Calculations on orthorhombic NbNaS₃ [No. 33] with r2SCAN yield an ion-clamped dielectric constant (r²SCAN) of 12.58.
Calculations on tetragonal MgNa₂H₄ [No. 139] with r2SCAN yield an ion-clamped dielectric constant (r²SCAN) of 3.09.
As measured, La2O3 (P-3m1) has an electronic permittivity of 4 (refractive index squared). Calculations on hexagonal La₂O₃ with r2SCAN yield an ion-clamped dielectric constant (r²SCAN) of 4.45.
When Ga2S3 (γ, F-43m) is measured, the electronic permittivity is 5.8 (298 K, infrared reflectivity). With r2SCAN, we obtain for monoclinic Ga₂S₃ [No. 9] an ion-clamped dielectric constant (r²SCAN) of 5.47.
Calculations on rhombohedral Sr₂AsCl [No. 166] with r2SCAN yield an ion-clamped dielectric constant (r²SCAN) of 5.02.
Calculations on orthorhombic Sn₂CsBr₅ [No. 46] with r2SCAN yield an ion-clamped dielectric constant (r²SCAN) of 4.41.
With r2SCAN, we obtain for orthorhombic PbBrCl [No. 62] an ion-clamped dielectric constant (r²SCAN) of 5.22.
With r2SCAN, we obtain for trigonal LuLi₂ON [No. 156] an ion-clamped dielectric constant (r²SCAN) of 4.59.
Calculations on orthorhombic CuLi₄Cl₅ [No. 65] with r2SCAN yield an ion-clamped dielectric constant (r²SCAN) of 3.40.
Experiment gives Al0.5Ga0.5N (alloy, P63mc) an electronic permittivity of 4.4 (film, in the basal plane, infrared ellipsometry). Calculations on orthorhombic AlGaN₂ [No. 31] with r2SCAN yield an ion-clamped dielectric constant (r²SCAN) of 4.79.
With r2SCAN, we obtain for tetragonal ThNCl [No. 129] an ion-clamped dielectric constant (r²SCAN) of 5.45.
Calculations on tetragonal MgTl₂F₄ [No. 139] with r2SCAN yield an ion-clamped dielectric constant (r²SCAN) of 3.39.
With r2SCAN, we obtain for K2S3 [Cmc21] an ion-clamped dielectric constant (r²SCAN) of 3.87.
Calculations on Zn3SbBr3 [Pm] with r2SCAN yield an ion-clamped dielectric constant (r²SCAN) of 4.95.
With r2SCAN, we obtain for PbGe2S4 [Ama2] an ion-clamped dielectric constant (r²SCAN) of 7.92.
With r2SCAN, we obtain for Cs2CaSnO4 [P21/m] an ion-clamped dielectric constant (r²SCAN) of 3.12.
Calculations on monoclinic MoNbCsO₆ [No. 9] with r2SCAN yield an ion-clamped dielectric constant (r²SCAN) of 4.61.
With r2SCAN, we obtain for trigonal ZnAg₂TeI₂ [No. 156] an ion-clamped dielectric constant (r²SCAN) of 5.83.
Calculations on LuSc(BO3)2 [R-3] with r2SCAN yield an ion-clamped dielectric constant (r²SCAN) of 3.44.
With r2SCAN, we obtain for LiAl7Si2N10 [Pca21] an ion-clamped dielectric constant (r²SCAN) of 4.16.
Calculations on monoclinic NaKAs₂H₄ [No. 15] with r2SCAN yield an ion-clamped dielectric constant (r²SCAN) of 3.72.
Calculations on dolomite-type CaSnB₂O₆ with r2SCAN yield an ion-clamped dielectric constant (r²SCAN) of 3.09.
Calculations on cubic Rb₂SeCl₆ [No. 225] with r2SCAN yield an ion-clamped dielectric constant (r²SCAN) of 3.51.
With r2SCAN, we obtain for hexagonal RbCdCO₃F [No. 187] an ion-clamped dielectric constant (r²SCAN) of 2.71.
Calculations on monoclinic PaLi₅O₅ [No. 12] with r2SCAN yield an ion-clamped dielectric constant (r²SCAN) of 3.26.
Calculations on tetragonal MgSn₄O₈B₂ [No. 81] with r2SCAN yield an ion-clamped dielectric constant (r²SCAN) of 4.09.
Calculations on cubic BiCs₃Cl₆ [No. 225] with r2SCAN yield an ion-clamped dielectric constant (r²SCAN) of 2.67.
Calculations on monoclinic Sn₂GaRbO₆ [No. 12] with r2SCAN yield an ion-clamped dielectric constant (r²SCAN) of 3.40.
With r2SCAN, we obtain for KNaMg2As2 [P4mm] an ion-clamped dielectric constant (r²SCAN) of 6.33.
With r2SCAN, we obtain for antifluorite Rb2Te [Fm-3m] an ion-clamped dielectric constant (r²SCAN) of 3.21.
With r2SCAN, we obtain for rhombohedral Ni₂TlS₃ [No. 166] an ion-clamped dielectric constant (r²SCAN) of 16.84.
With r2SCAN, we obtain for CaMg2N2 [P-3m1] an ion-clamped dielectric constant (r²SCAN) of 5.16.